Calculated properties

* orthorhombic Mo1 N1 W1 in Imma: hybrid DFT (HSE06) formation enthalpy -0.17 eV atom⁻¹
* monoclinic Ag1 Al4 Co4 Cu1 in Pm: optB86b-vdW (remark: doubtful: it includes the strain energy of another functional's geometry) formation enthalpy -0.09 eV atom⁻¹
* Ta2NbMn3Co3Ga3 in Imm2: hybrid DFT (HSE06) formation enthalpy 0.11 eV atom⁻¹
* cubic Se2 Si1 in Pa-3: SCAN (remark: doubtful: it includes the strain energy of another functional's geometry) formation enthalpy 0.03 eV atom⁻¹; vs experimental value: Se2 Si1 (Ibam): formation enthalpy = -180 kJ/mol (298 K, thermochemical tables)
* monoclinic La2 O4 Sr1 in C2/m: r²SCAN+D3(BJ) formation enthalpy -3.38 eV atom⁻¹
* hexagonal C2 Ti1 V1 in P-6m2: DFT (PBEsol) formation enthalpy -0.50 eV atom⁻¹
* triclinic Al1 Ga3 S6 in P1: PBEsol+D3(BJ) formation enthalpy -0.86 eV atom⁻¹
* ScAuO3 in Cmmm: SCAN+rVV10 formation enthalpy -2.10 eV atom⁻¹
* triclinic Br1 Cd1 Cl2 I3 Ir1 Rb1 in P1: DFT (PBEsol) formation enthalpy -0.90 eV atom⁻¹
* trigonal Hg8 Se1 Te7 in P3m1: rVV10 (remark: doubtful: it includes the strain energy of another functional's geometry) formation enthalpy -0.03 eV atom⁻¹
* Hf2N2Se in P-3m1: r²SCAN+rVV10 (remark: doubtful: it includes the strain energy of another functional's geometry) formation enthalpy -2.01 eV atom⁻¹
* rhombohedral Cd3 Se2 Te3 Zn2 in R3m: DFT (PBEsol) formation enthalpy -0.46 eV atom⁻¹
* cubic Ag1 Al1 Cl6 Rb2 in Fm-3m: PBEsol+D3(BJ) formation enthalpy -1.75 eV atom⁻¹
* monoclinic Al1 P2 Zn3 in C2/m: PET-MAD-S 1.6 (machine-learned potential) formation enthalpy 0.14 eV atom⁻¹
* BaLaAgO4 in I4mm: DFT (r2SCAN) formation enthalpy -2.17 eV atom⁻¹
* cubic F6 In2 Mg1 Zn1 in Fm-3m: RPA@r²SCAN formation enthalpy -2.56 eV atom⁻¹
* monoclinic Hg6 S5 Se1 in C2/m: optB88-vdW (remark: doubtful: it includes the strain energy of another functional's geometry) formation enthalpy -0.07 eV atom⁻¹
* MgHgZn2Te2Se2 in C2: DFT (r2SCAN) formation enthalpy -0.70 eV atom⁻¹
* KRhF6 in R-3: SevenNet-0 (machine-learned potential) formation enthalpy -1.82 eV atom⁻¹
* tetragonal Pt1 Ru2 in I4/mmm: hybrid DFT (HSE06) (remark: doubtful: it includes the strain energy of another functional's geometry) formation enthalpy -0.01 eV atom⁻¹
* La4S2TeSeH4 in C2/m: DFT (LDA) (remark: doubtful: it includes the strain energy of another functional's geometry) formation enthalpy -1.60 eV atom⁻¹
* Mo2Co3Cu in R-3m: DFT (PBEsol) formation enthalpy 0.10 eV atom⁻¹
* monoclinic Cl6 Mg1 V2 in C2/m: DFT (LDA) (remark: not the ground state; doubtful: it includes the strain energy of another functional's geometry) formation enthalpy -1.48 eV atom⁻¹
* tetragonal Ba1 La2 S5 Zn1 in I4/mcm: DFT (PBEsol) formation enthalpy -1.95 eV atom⁻¹
* tetragonal C3 Mo1 Si2 in I-4m2: hybrid DFT (HSE06) (remark: doubtful: it includes the strain energy of another functional's geometry) formation enthalpy 0.27 eV atom⁻¹
* rhombohedral C1 O1 V2 in R3m: RPA@r²SCAN formation enthalpy -1.21 eV atom⁻¹
* trigonal Au2 Sr1 Zn2 Zr1 in P-3m1: GAM formation enthalpy -0.19 eV atom⁻¹
* IrRu3 in Pm-3m: r²SCAN+rVV10 formation enthalpy 0.03 eV atom⁻¹
* tetragonal Au2 Pt1 Sc3 in P4/mmm: DFT (LDA) formation enthalpy -0.98 eV atom⁻¹
* tetragonal Al4 Hg3 In1 Zn4 in I4mm: r²SCAN+D3(BJ) formation enthalpy 0.10 eV atom⁻¹
* orthorhombic Rh5 W3 in Amm2: DFT (PBEsol) formation enthalpy -0.23 eV atom⁻¹
* MgYZn2Pb in I-4m2: DFT (LDA) formation enthalpy -0.28 eV atom⁻¹